Computed values

tetragonal Mg₂NbPd₃ in P4/mmm (ε_biax = -1% in the (100) plane) was studied in PBEsol, where its volume per atom equals 15.3 A^3/atom. Within PET-MAD-S 1.6+D3(BJ) (machine-learned potential), ZnSiN2 in I-42d (at 1.5 GPa) is found to have a volume per atom of 10.1 A^3/atom. Within r2SCAN+D3(BJ), W2Mo2S7Se in P3m1 is found to have a volume per atom of 18.2 A^3/atom. monoclinic palladium diphosphide (PdP₂) in C2/c was studied in r2SCAN, where its volume per atom equals 16.9 A^3/atom. Within r2SCAN, hexagonal AlCW₂ in P6₃/mmc is found to have a volume per atom of 13.2 A^3/atom. Within HSE06, Cu3Au-type Ir₃V (uniaxial strain ε = +1.5% along [001]) is found to have a volume per atom of 13.7 A^3/atom. When unstrained Ir3V (Pm-3m) is measured, the volume is 13.83 Å³/atom (diffraction). monoclinic HfO₄Sn in C2/c was studied in rev-vdW-DF2, where its volume per atom equals 11.4 A^3/atom. Within SevenNet-l3i5 (machine-learned potential), tetragonal AgC₂K in P4/mmm is found to have a volume per atom of 25.1 A^3/atom. Within r2SCAN+SOC, tetragonal AgCa₂Sn in P4/mmm is found to have a volume per atom of 26.4 A^3/atom. Within r2SCAN+SOC, monoclinic Ba₂CaF₆Sr₃ in C2/m is found to have a volume per atom of 26.2 A^3/atom. tetragonal H₄Na₂Pd in I4/mmm was studied in HSE06, where its volume per atom equals 13.2 A^3/atom. rhombohedral HgInPTe in R3m was studied in PET-MAD-S 1.6 (machine-learned potential), where its volume per atom equals 29.9 A^3/atom.